crystal; symmetry; system; method; remark; result; experiment
Ge3Si7; Imm2; on the lattice of Sn3Si7; DFT-PBEsol; without LO-TO splitting; highest zone-center phonon 431 cm-1; Ge3Si7 (alloy, Fd-3m): highest zone-centre phonon 499 cm⁻¹ (film, Raman)
Ag₄In; I4/m, tetragonal; -; SG4; -; volume 17.5 Å³/atom; -
Ta₆TiVCo₄; Amm2, orthorhombic; -; r²SCAN-L; -; formation energy -0.18 eV/atom; -
Sr₂Cu₃Ge; R3̄m, rhombohedral; lattice fixed to that of Sr₂Pd₃Ge; DFT-r2SCAN; -; resistivity times mean free path, ρλ (along c) 10.96 10⁻¹⁶ Ω m²; -
Tl₃VO₄; Imm2, orthorhombic; ε_[100] = +0.75%, uniaxial; DFT-r2SCAN; -; "lowest optical phonon at the zone centre (negative if imaginary) 23.06 cm⁻¹; mean electronic relative permittivity 5.195; long-wavelength refractive index (mean over directions) 2.279"; -
Sr2Ga3Al4Si; P-4m2; -; DFT-r2SCAN; -; volume 21.1 Å³/atom; -
Ti4IrAg; P4/mmm; -; MACE-MPA-0 (machine-learned potential); -; formation energy -0.37 eV/atom; -
Rb₂HfBr₆; Fm3̄m, cubic; -; PET-MAD-S 1.6 (machine-learned potential); -; "longitudinal speed of sound in a polycrystal 2.240 km/s; transverse speed of sound in a polycrystal 1.243 km/s; elastic Debye temperature 127.1 K"; -
CaN₂Cl₂; C2/m, monoclinic; ε_biax = +0.8% in the (001) plane; evGW@r²SCAN; -; calculated smallest direct gap 11.09 eV; -
BaZn₂Sn₃; P6/mmm, hexagonal; -; DFT-PBEsol; -; volume 25.9 Å³/atom; -
Cs₂KRbO₄Cl₂; Cm, monoclinic; -; MACE-MPA-0 (machine-learned potential); -; "transverse speed of sound in a polycrystal 1.465 km/s; elastic Debye temperature 156.9 K"; -
Al₃PAs₂; Imm2, orthorhombic; pressure: 4 GPa; DFT-HSE06; -; calculated band gap 2.04 eV; -
HfZr₂O₆; P3̄1m, trigonal; -; DFT (LDA); -; calculated band gap 3.26 eV; -
TaW₂; Cmme, orthorhombic; -; DFT-r2SCAN; -; resistivity at 300 K 8.6 μΩ cm; -
ordered Ge₀.₃₇₅Si₀.₆₂₅; R3m, rhombohedral; -; LAK; doubtful: it includes the strain energy of another functional's geometry; formation energy 0.04 eV/atom; -
YInGaAlP₄; Pm, monoclinic; -; DFT-r2SCAN; -; volume 24.2 Å³/atom; -
Fe₃Sn₂Pb; P6̄m2, hexagonal; -; PBEsol+DMFT; -; calculated band gap 0.00 eV; -
SrSbO2Cl; Cmcm; -; DFT-r2SCAN; -; formation energy -2.32 eV/atom; -
BaAl2S4; I422; -; PBEsol+SOC; -; calculated band gap 3.73 eV; BaAl2S4 (cubic, Pa-3): band gap 4.1 eV
Ta8Pd; I4/mmm; -; DFT-PBEsol; -; lowest optical phonon at the zone centre (negative if imaginary) 90.85 cm⁻¹; -
LaLuZrGa2; I-4m2; at 2 GPa; DFT-PBEsol; -; lowest optical phonon at the zone centre (negative if imaginary) 84.03 cm⁻¹; -
TbRu₂B₂; I4/mmm, tetragonal; ε_[110] = -1.5%, uniaxial; HSEsol; -; calculated band gap 0.00 eV; -
delafossite CuInO₂; -; ε_[0001] = +1%, uniaxial; DFT-HSE06; -; calculated band gap 1.62 eV; -
MgO; -; ε_[111] = +1.5%, uniaxial; HSE06+BSE; -; refractive index at 589 nm with excitons 1.857; unstrained MgO (fcc, Fm-3m): refractive index 1.736 (at 589 nm)